Hf2N2O in I4/mmm
functional: HSE06 hybrid DFT
remark: doubtful: the pseudopotential, basis or grid may have caused an error
calculated electronic band gap: 2.5 eV

AlB$_{4}$N$_{5}$ in I$\bar{4}$m2, +2% [110] uniaxial strain
functional: r2SCANh
calculated electronic band gap: 4.5 eV

Sc$_{2}$CdO$_{4}$ in P$\bar{4}$2m, keeping the CdGa$_{2}$O$_{4}$ lattice
functional: B3LYP
calculated electronic band gap: 4.6 eV

BaZnGa in P63/mmc
functional: DFT (PBEsol)
calculated electronic band gap: 0.0 eV

BeZnTe2 in I-42d
functional: GW (G₀W₀@r2SCAN)
calculated electronic band gap: 3.0 eV

ZnNbSc$_{2}$ in P4/mmm, keeping the Sc$_{2}$ZrZn lattice
functional: HSE06 hybrid DFT
calculated electronic band gap: 0.0 eV

ordered Cs$_{0.5}$Na$_{0.5}$Br in R$\bar{3}$m, at 3 GPa
functional: r2SCAN meta-GGA
calculated electronic band gap: 4.8 eV

InRb$_{3}$I$_{4}$ in Cmmm
functional: SOGGA11-X
calculated electronic band gap: 5.2 eV

Rb2BiIO6 in Fm-3m, on the lattice of K2BiIO6
functional: DFT (PBEsol)
remark: doubtful: two programs disagree under PBEsol
calculated electronic band gap: 1.1 eV

Zn$_{2}$Sr$_{3}$P$_{4}$ in C2/m
functional: r2SCAN meta-GGA
calculated electronic band gap: 0.0 eV

NiPtO3 in R-3
functional: HSE06 hybrid DFT
calculated electronic band gap: 3.5 eV

Mn5As in Cmmm
functional: DFT (PBEsol)
remark: doubtful
calculated electronic band gap: 0.0 eV

PbFCl-type LaSeF in P4/nmm
functional: DFT-LDA
calculated electronic band gap: 1.0 eV
expt.: band gap 2.3 eV (powder, diffuse reflectance)

ZnCdSeTe in P3m1, -1.5% biaxial strain parallel to (0001)
functional: r2SCAN+D3(BJ)+SOC
calculated electronic band gap: 0.4 eV

SnRhZrLi in F$\bar{4}$3m, -0.75% biaxial strain parallel to (001)
functional: HSE06 hybrid DFT
calculated electronic band gap: 1.8 eV

InAuSb2 in P-4m2, on the lattice of InGaSb2
functional: r2SCAN meta-GGA
calculated electronic band gap: 0.0 eV